First-principles data

Crystal & Symmetry & Case & measured & Method & Remark & Result \\
\hline
Al$_{5}$Co$_{2}$Ti$_{4}$ & P2/m & - & - & EAM (force field) & doubtful: it relaxed to a cell whose proportions differ from the given one's by over 8% & bulk modulus 63 GPa \\
AlNb$_{2}$Ru$_{6}$Ti$_{3}$ & Pmm2 & neutral niobium-site vacancy (site 1 of 2), 24 atoms per supercell & - & HISS & doubtful: the average over energy may be far from the value at the Fermi level itself, and can even change the other way & mean density of states in a window of roughly ±0.4 eV centred on E$_{F}$ 0.241 states/eV per atom \\
B$_{8}$C$_{4}$SSe$_{3}$ & C2 & - & - & DFT-HSE06 & - & energy at which optical absorption first reaches 10 per micrometre 4.970 eV; reflectivity at 589 nm 21.92 %; refractive index at a wavelength of 589 nm 2.760; extinction coefficient at 589 nm 0.001; refractive index at a wavelength of 193 nm 4.304; extinction coefficient at 193 nm 1.012 \\
Co$_{2}$LaZn$_{5}$ & Immm & - & - & BEEF-vdW & - & mean density of states in a window of roughly ±0.4 eV centred on E$_{F}$ 0.652 states/eV per atom \\
BaLaSi2 & Cmcm & - & - & DFT-r2SCAN & - & mean density of states in a window of roughly ±0.4 eV centred on E$_{F}$ 0.650 states/eV per atom \\
FeHfP & Pnma & - & - & PBEsol+DMFT & - & calculated energy gap 0.00 eV \\
S$_{8}$Se$_{2}$Ta$_{2}$W$_{3}$ & P1 & - & - & HISS & doubtful: the average over energy may be far from the value at the Fermi level itself, and can even change the other way & mean density of states in a window of roughly ±0.4 eV centred on E$_{F}$ 0.156 states/eV per atom \\
GaSe$_{2}$TeY$_{4}$ & P2/m & tin at the gallium position, 1 out of 4 & - & rMS-RPBEl & - & mean density of states in a window of roughly ±0.4 eV centred on E$_{F}$ 0.360 states/eV per atom \\
Ba2RuH6 & Fm-3m & neutral O interstitial, 36-atom cell, from the pure elements & - & MACE-MPA-0 (machine-learned potential) & - & formation energy E$_{f}$ -2.83 eV \\
Bi$_{3}$SbSe$_{2}$Te$_{4}$ & Pm & - & - & rev-vdW-DF2 & - & volume 32.4 A^3/atom \\
MgSr$_{5}$(10$\bar{1}$0) & R32 & t$_{film}$ = 4.0 Å & - & vdW-DF-C09 & doubtful: it includes the strain energy of another functional's geometry & surface energy γ 0.70 J/m^2 \\
MgRh2Ni & I-4m2 & - & - & SevenNet-l3i5 (machine-learned potential) & - & elastic stiffness coefficient c$_{44}$ 70.85 GPa; Poisson's ratio (Voigt–Reuss–Hill average) 0.386; speed of sound (longitudinal, polycrystalline) 5.368 km/s; transverse acoustic velocity v$_{T}$ in polycrystalline form 2.316 km/s; Debye temperature derived from elastic moduli 324.1 K \\
CdCl$_{4}$K$_{2}$(100) & C2/m & t$_{film}$ = 11.5 Å & - & DFT-HSE06 & - & calculated smallest direct gap 5.276 eV \\
Li$_{2}$MgO$_{4}$Ti(100) & I$\bar{4}$m2 & t$_{film}$ = 8.1 Å & - & r2SCAN+D3(BJ)-ATM & - & calculated smallest direct gap 3.602 eV \\
AlO$_{4}$W & Cmmm & - & AlO4W (C2/m): volume = 9.78 Å³/atom (diffraction) & r2SCAN+SOC & - & volume 9.9 A^3/atom \\
Au$_{3}$Sc(001) & Pmmn & t$_{film}$ = 14.9 Å & - & DFT (LDA) & - & work function Φ 4.81 eV \\